Computed values

Formula & Symmetry & Case & Method & Formation energy [eV per atom] & measured \\
\hline
CuMnGaSe3 & Cm & - & r²SCAN+rVV10 & -0.65 & - \\
titanium(IV) sulfide & P-3m1 & no spin & r2SCAN & -1.50 & TiS2 (hexagonal, P-3m1): formation enthalpy = -407.1 kJ/mol (298 K) \\
Bi3AlSb2O11 & Pc & - & r2SCAN & -1.75 & - \\
RbNa2P & Pmmn & - & r²SCAN+rVV10 & -0.41 & - \\
LuAuIn & P-62m & - & r2SCAN & -0.80 & - \\
TaMoO4 & Cmmm & - & r2SCAN & -2.52 & - \\
HgIn2Te2 & P21/m & - & r2SCAN & -0.28 & - \\
Heusler Co2TiAl & - & - & r2SCAN & -0.60 & formation enthalpy = -220 kJ/mol (powder, 298 K, high-temperature direct synthesis calorimetry) \\
ordered AgIn0.5Al0.5Se2 & I-4 & - & r2SCAN & -0.64 & - \\
LiLa2RuO6 & P21/c & - & r²SCAN+rVV10 & -2.77 & - \\
Ba2TeCl2 & Pnma & - & r2SCAN & -2.47 & - \\
NbMoO4 & Cmmm & - & r2SCAN & -2.42 & - \\